Simulation summary

Crystal; Space group; System; Theory; Remark; Result; experimental value
cubic In₄ZnMgN₄F₄; F-43m; -; PBE; -; "ρ_calc 5.434 g/cm3; average nearest-neighbour interatomic distance 2.081 Å; lattice parameter a 9.407 Å; In-site bond length averaged over the 3 nearest neighbours 2.221 Å"; -
YInBN3; I4mm; -; mBJ; -; conduction-band effective mass 0.41 m₀; -
NiMo; P2/m; on the lattice of NiFe; PBE; -; "average nearest-neighbour interatomic distance 2.469 Å; Mo-site bond length averaged over the 12 nearest neighbours 2.536 Å"; -
orthorhombic Ga₄P₃Sb; Amm2; +1% strain applied along the [100] axis; PET-OMAD-S (machine-learned potential); -; "strain-induced change in total energy 0.638 meV atom⁻¹; uniaxial stress (tension positive) 0.932 GPa"; -
trigonal Ga₄Te₃S; P3m1; -; PBE+D3; -; calculated minimum vertical band gap 0.555 eV; -
tetragonal NbTaNa₂O₆; P4/mmm; -; PBE; -; heat of formation -2.6 eV atom⁻¹; -
orthorhombic CaCO₃; Pnma; (001)-plane biaxial strain: +0.8%; PBE; -; "strain-induced change in total energy 0.355 meV atom⁻¹; ⟨σ_∥⟩ (tension positive) 0.660 GPa"; -
trigonal ZnCd₂MgTe₄; P3m1; -; HSE06@PBE; -; calculated energy band gap 1.8 eV; -
Al2NP; R3m; +2% uniaxial strain along [1-100]; PBEsol; -; calculated energy band gap 0.0 eV; -
orthorhombic SnTiSr₂O₆; Pmm2; -; optB86b-vdW; -; atomic volume 13 Å³/atom; -
β-VLi₃O₄; -; +1.6% strain applied along the [010] axis; r2SCAN; -; calculated energy band gap 4.3 eV; unstrained VLi3O4 (Pmn21): optical gap = 3.87 eV (single crystal, UV-visible transmission edge)
Co2Si; P-62m; at 5 GPa; PBEsol; -; "DOS within ~0.2 eV of E_F 0.896 states/eV per atom; degree of spin polarisation around E_F -43.91 %; largest local magnetic moment (spin contribution) 1.009 μ_B"; -
Ti2ZrMoC4; C2/m; -0.5% biaxial strain in the (001) plane; PET-MAD-S 1.6 (machine-learned potential); -; atomic volume 11 Å³/atom; -
orthorhombic Ni₂CoCu₃P₃; Amm2; (010)-plane biaxial strain: -1%; PET-MAD-S 1.6 (machine-learned potential); -; "strain-induced change in total energy 1.547 meV atom⁻¹; ⟨σ_∥⟩ (tension positive) -2.208 GPa"; -
monoclinic AlGaInN₃; Cm; -; MACE-MPA-0 (machine-learned potential); without LO-TO splitting; highest Γ-point phonon frequency 679 cm⁻¹; -
β-Ge3N4; P63/m; +2% biaxial strain in the (0001) plane, other dimensions held; PBE; doubtful; "hole conductivity effective mass (directional harmonic mean) 3.584 m₀; strain-induced change in total energy 12.95 meV atom⁻¹"; -